First-principles data

crystal, symmetry, method, result, measured
monoclinic sodium nickel oxide, -, r2SCAN+rVV10, cohesive energy 4.38 eV atom⁻¹, -
AlB2-type vanadium diboride, "P6/mmm, #191", PBE+D3, formation energy from the elements -0.80 eV atom⁻¹, "formation enthalpy = -212 kJ/mol (at 298 K, by solute-solvent drop calorimetry)"
Li2SiO3, Cmc21, r2SCAN+rVV10, unit-cell parameter a 9.322 Å; lattice parameter b 5.342 Å; c 4.647 Å, "a = 9.36, b = 5.395, c = 4.675 Å (diffraction, on the paper's own axes)"
CrF2 (chromium(II) fluoride), "P21/c, #14", r2SCAN+D4, magnetic moment per atom 1.33 μ_B/atom, -
hexagonal YAlO3, P63/mmc, BLYP, formation energy from the elements -3.43 eV atom⁻¹, "YAlO3 (perovskite, Pnma): formation enthalpy = -1813.4 kJ/mol (298 K)"
α-sodium antimony disulfide, -, AM05, atomic volume 24.0 Å3/atom, NaSbS2 (P-1): volume = 23.95 Å³/atom (diffraction)
CsCl-type CoTi, -, r2SCAN+D4, unit-cell parameter a 2.981 Å, a = 2.991 Å
HfAu2, I4/mmm, vdW-DF3-opt2, unit-cell parameter a 3.545 Å; c 8.716 Å, "a = 3.527, c = 8.663 Å (MoSi2 type)"